Calculated properties

Q: What does r2SCAN+D3(BJ)-ATM+SOC give for antiperovskite InTi3N (+2% biaxial strain in the (001) plane)?
A: The strain energy is 0.345 meV/atom and the mean in-plane normal stress in the tension-positive convention is 1.462 GPa.

Q: What does PBEsol give for MgCsSb (P4/nmm) (remark: doubtful)?
A: The ε(0) is 12.7.

Task: estimate the LDA result for ZnBeCd2S3Se (Pm).
Answer: electron effective mass 0.15 mₑ

Task: estimate the HSE06 result for CeCuOSe (P4/nmm).
Answer: formation energy from the elements -2.35 eV/atom

Task: estimate the HSE06 result for SnIn2CdO6 (R3) (+3% uniaxial strain along [1-100]).
Answer: calculated smallest valence-to-conduction band gap at the same k-point 2.517 eV

Task: estimate the PBEsol result for ordered Al0.5InGa0.5O3 (P-6m2).
Answer: GH 83.04 GPa, modulus of elasticity (Hill average) 217.7 GPa, single-crystal elastic constant C11 288.7 GPa, single-crystal elastic constant C12 153.1 GPa and single-crystal elastic constant C13 135.5 GPa

Q: What does r2SCAN-L give for SnPdSb2 (Cmmm)?
A: The formation energy from the elements is -0.11 eV/atom.

Task: estimate the PBEsol result for ordered SnS0.25Se0.75 (R-3m) (-2.4% uniaxial strain along [1-100]) (remark: without LO-TO splitting).
Answer: highest Γ-point phonon frequency 203 cm^-1

Task: estimate the PBEsol result for TiTaSi4 (C2/m).
Answer: mean density of states in a window of roughly ±0.2 eV centred on EF 0.486 states/eV per atom, polarization-averaged intraband plasma energy 5.275 eV and (ρλ)_avg over directions 10.91 10⁻¹⁶ Ω m²

Q: What does r2SCAN give for AlNb8 (Fmmm) (remark: without LO-TO splitting)?
A: The highest Γ-point phonon frequency is 292 cm^-1.

Q: What does rSCAN give for vacancy-ordered double perovskite Rb2TeBr6 (Fm-3m) (on the lattice of Cs2TeBr6)?
A: The directional harmonic mean hole mass ⟨1/mh*⟩⁻¹ is 1.765 mₑ.

Q: What does PBEsol give for In2P2S2Te5Se (P1)?
A: The V/N is 30.4 Å^3/atom.

Task: estimate the HSE06 result for MoV4 (R-3m) (at 12 GPa) (remark: without LO-TO splitting).
Answer: highest Γ-point phonon frequency 293 cm^-1

Q: What does SevenNet-0 (machine-learned potential) give for AlScCO (R-3m)?
A: The V/N is 11.8 Å^3/atom.
In experiments on AlScCO (R-3m), the volume is 11.55 Å³/atom (293 K, diffraction).

Q: What does PET-OMAD-S (machine-learned potential) give for ordered W0.5Mo0.5Pt (I4/mmm)?
A: The lowest zone-centre optic mode frequency (negative when imaginary) is 106.1 cm^-1.

Task: estimate the r2SCAN result for CuAlSnS4 (I-4).
Answer: V/N 21.9 Å^3/atom

Task: estimate the PBEsol result for ordered SrLaAgSe2.5S0.5 (C2/m).
Answer: bulk modulus K 48 GPa

Task: estimate the PBEsol result for IrAuSe2 (R-3m).
Answer: elastic Debye temperature θD 200.7 K

Task: estimate the HSE06 result for ordered Cs0.5K0.5PO2 (C2).
Answer: calculated smallest valence-to-conduction band gap at the same k-point 4.052 eV

Task: estimate the HISS result for Nb4MoAl (P4/mmm).
Answer: calculated VBM–CBM gap 0.00 eV

Q: What does DD-r2SCANH give for CaLiAs (P4/nmm)?
A: The calculated VBM–CBM gap is 2.21 eV.

Task: estimate the PBEsol result for NbLaO4 (I41/a) (-1.5% uniaxial strain along [001]).
Answer: ε(0) 18.5
As measured, unstrained NbLaO4 (C2/c) has a static permittivity of 19.3 (ceramic, at microwave frequency).

Q: What does RPA@r2SCAN give for BP (P63/mmc)?
A: The energy relative to zinc blende is 1355 meV/atom.

Q: What does r2SCAN give for AgIr2Ru (P3m1)?
A: The calculated VBM–CBM gap is 0.00 eV.

Task: estimate the PBEsol result for HgZn6Se3Te4 (R3m).
Answer: formation energy from the elements -0.43 eV/atom

Task: estimate the MACE-MPA-0 (machine-learned potential) result for Nb2LaBaO6 (P4/mmm).
Answer: bulk modulus K 183 GPa

Q: What does PET-OMAD-S (machine-learned potential) give for ordered Na0.5Li0.5GaS2 (I-4) (remark: without LO-TO splitting)?
A: The highest Γ-point phonon frequency is 357 cm^-1.

Task: estimate the MACE-MPA-0 (machine-learned potential) result for HfTiZrN3 (Imm2).
Answer: lowest zone-centre optic mode frequency (negative when imaginary) 110.6 cm^-1

Task: estimate the PBEsol result for Li2RbSb (Amm2).
Answer: V/N 30.4 Å^3/atom

Task: estimate the HISS result for Pd7V (I4/mmm).
Answer: bulk modulus K 185 GPa

Task: estimate the PBEsol result for zircon-type BTaO4.
Answer: formation energy from the elements -2.83 eV/atom

Q: What does r2SCAN+rVV10 give for Sc2GeSb2Te7 (P-3m1) (+1% biaxial strain in the (0001) plane)?
A: The strain perpendicular to the (0001) plane is -0.762 %.